With r2SCAN+rVV10, we obtain for AgAuBi₆ intermetallic (R3̄) a mean atomic volume of 29 A^3/atom.
Calculations on C6H4N2S4 (P21/c) with r2SCAN+rVV10 yield a mean atomic volume of 13 A^3/atom. Experimentally, C6H4N2S4 (P21/c) has a volume of 14.06 Å³/atom (291 K, diffraction).
With r2SCAN, we obtain for HfPt₆Zn₅ intermetallic (Cmmm) a real part of the dielectric constant at a wavelength of 633 nm of 1.4 and an imaginary dielectric function ε2(633 nm) of 19.
With r2SCAN, we obtain for the potassium yttrium plutonium oxide K₂YPuO₄ (P2/m) an electron effective mass me* along the b direction of 8.6 m0 and a me*[100] of 12 m0.
Calculations on Mn₃RhPt₄ intermetallic (Cmmm) with r2SCAN yield a computed band gap with SOC of 0.00 eV.
Calculations on Sc₄AuCBi (Cmcm) with r2SCAN yield a Bader partial charge averaged over Sc sites of 1.58 e, a Bader partial charge averaged over Au sites of -2.29 e, a Bader partial charge averaged over C sites of -2.26 e and a Bader partial charge averaged over Bi sites of -1.78 e.
With r2SCAN+rVV10, we obtain for La₃SbAs₂ (Immm) a size of the As NMR quadrupolar coupling CQ of 10.3 MHz and a highest As NQR frequency of 5.14 MHz.
Calculations on NpSe2S (P21/m) with r2SCAN+rVV10 yield a m*_DOS,h of 0.64 m0, an effective density of states in the valence band at room temperature of 1.3e+19 cm^-3 and a valence-band separation Ev1 − Ev2 within the VBM spin channel of 0.52 eV.
With r2SCAN, we obtain for La12Ru6In (Im-3) a real part of the dielectric constant at a wavelength of 633 nm of -4.8 and an imaginary dielectric function ε2(633 nm) of 25.
With r2SCAN, we obtain for the lithium chromium titanium sulfide Li₄CrTi₃S₈ (Cm) a shortest Cr–S bond length of 2.41 Å, a shortest Ti–S bond length of 2.42 Å and a shortest Li–S bond length of 2.52 Å.
With r2SCAN, we obtain for MgAg₆Al₅ intermetallic (Cmmm) an ωp of 6.48 eV, a root mean square (RMS) electron velocity on the Fermi surface of 9.49 ×10⁵ m/s, an electrical resistivity times electron MFP of 12.1 ×10⁻¹⁶ Ω m², a minimum unscreened plasma frequency of 6.31 eV, a maximum plasma energy ħω_p of 6.58 eV and a resistivity–mean free path product along the best axis of 11.7 ×10⁻¹⁶ Ω m².
Calculations on Pt5Zn4Al (P4/mmm) with r2SCAN yield an interband ε2 at 3 eV of 11 and an interband ε2 at 5 eV of 6.6.
Calculations on the lithium copper iron oxide Li₂CuFeO₄ (P2/m) with r2SCAN+U yield a mean atomic volume of 9 A^3/atom.
Calculations on ordered BaIn₂.₅Ga₁.₅ (P4̄m2) with r2SCAN yield a perceptual lightness L* of 82, a redness (a*) of 0.00, a b* value of -4 and a C* of 4.
Calculations on the barium chromium zirconium oxide Ba₂CrZrO₆ (I4/mmm) with r2SCAN+U yield an average electron effective mass of 0.80 m0.
Calculations on CsHgAsO4 (P-1) with r2SCAN yield a convex hull distance ΔE_hull of 0.0 meV/atom, a cohesive energy (E_coh) of 3.52 eV/atom, a crystal density of 5.68 g/cm^3 and a formation energy with SOC of -1.324 eV/atom.
Calculations on La2PdPtSb2 (P3m1) with r2SCAN+rVV10 yield a Fermi-level density of states g(EF) in the presence of SOC of 0.17 per eV per atom.
With r2SCAN, we obtain for MgRhSb (F-43m) a Fermi-level density of states g(EF) in the presence of SOC of 0.56 per eV per atom.
Calculations on LaAuSn intermetallic (P6₃mc) with r2SCAN yield an ωp of 0.88 eV, a root mean square (RMS) electron velocity on the Fermi surface of 2.73 ×10⁵ m/s, an electrical resistivity times electron MFP of 271 ×10⁻¹⁶ Ω m², a minimum unscreened plasma frequency of 0.57 eV, a maximum plasma energy ħω_p of 1.00 eV and a resistivity–mean free path product along the best axis of 229 ×10⁻¹⁶ Ω m².
With r2SCAN+rVV10, we obtain for C₁₄H₈N₆Ni₂ (C2/c) a Js of 0.074 T.
With r2SCAN, we obtain for VCo₅Ga₂ intermetallic (I4/mmm) an interband ε2 at 0.5 eV of 38, an interband ε2 at 0.75 eV of 31, an interband ε2 at 1 eV of 32, an interband ε2 at 1.25 eV of 36, an interband ε2 at 1.5 eV of 37 and an interband ε2 at 2 eV of 28.
With r2SCAN, we obtain for Tl₃La(BO₃)₄ (R32) a Bader partial charge averaged over Tl sites of 1.78 e, a Bader partial charge averaged over La sites of 2.29 e, a Bader partial charge averaged over B sites of 2.41 e and a Bader partial charge averaged over O sites of -1.44 e.
With r2SCAN, we obtain for Au₄In₃Ga₄ intermetallic (Immm) a mean Au Bader volume of 24.5 Å³, a mean In Bader volume of 20.1 Å³ and a mean Ga Bader volume of 15.7 Å³.
With r2SCAN+rVV10, we obtain for Sr₆IrPt intermetallic (Amm2) an Ir 5d orbital occupancy per atom of 8.9, an occupied Ir 5d band center relative to the Fermi level of -1.69 eV, a Pt 5d orbital occupancy per atom of 9.6 and an occupied Pt 5d band center relative to the Fermi level of -2.87 eV.
Calculations on CsV(SO₄)₂ (R3̄) with r2SCAN+U yield an electron effective mass for density of states calculations of 4.1 m0, an effective conduction band density of states (300 K) of 2.1e+20 cm^-3, a CB1–CB2 separation within the CBM spin channel of 2.02 eV, an energy of the opposite-spin conduction band minimum above the CBM of 1.29 eV, a hole effective mass of 5.7 m0 and a m*_DOS,h of 8.8 m0.
With r2SCAN, we obtain for the lanthanum nickel zinc phosphide La₂Ni₃ZnP₄ (P4̄m2) a Bader partial charge averaged over La sites of 1.57 e, a Bader partial charge averaged over Ni sites of -0.06 e, a Bader partial charge averaged over Zn sites of 0.48 e and a Bader partial charge averaged over P sites of -0.86 e.
Calculations on Cu3MgCr8Se16 (R3m) with r2SCAN yield a DOS at EF of 0.36 per eV per atom.
Calculations on C4H10N2S (P21/c) with r2SCAN+rVV10 yield a valence-band hole effective mass at an angle of 7° to c of 1.4 m0, a hole effective mass along the b axis of 3.8 m0 and a hole eff. mass (7° from bc-plane normal) of 4.8 m0.
Calculations on Ca2AlGe2 (C2/m) with r2SCAN yield a mean atomic volume of 23 A^3/atom.
Calculations on ordered NiTe₁.₅Se₀.₅ (C2/m) with r2SCAN+rVV10 yield a ħω_p (intraband, unscreened) of 4.19 eV, a smallest eigenvalue of the unscreened plasma frequency tensor of 4.09 eV, a lowest plasmon excitation energy of 18.85 eV, a localized surface plasmon resonance quality factor −ε1/ε2 at 633 nm of 0.47, a solar absorptance of an opaque sample of 34 % and a daylight transmittance of a 10 nm film of 24 %.
Calculations on HfAg₃Zn₁₂ intermetallic (P4/mmm) with r2SCAN yield a wavelength of the dip in reflectivity of 400 nm and a R at the reflectance dip of 65 %.
With r2SCAN+U, we obtain for the manganese indium oxide Mn₂InO₅ (Pbam) an O 2p orbital occupancy per atom of 5.0 and a normalized first moment of the occupied O 2p projected density of states about the VBM of -3.30 eV.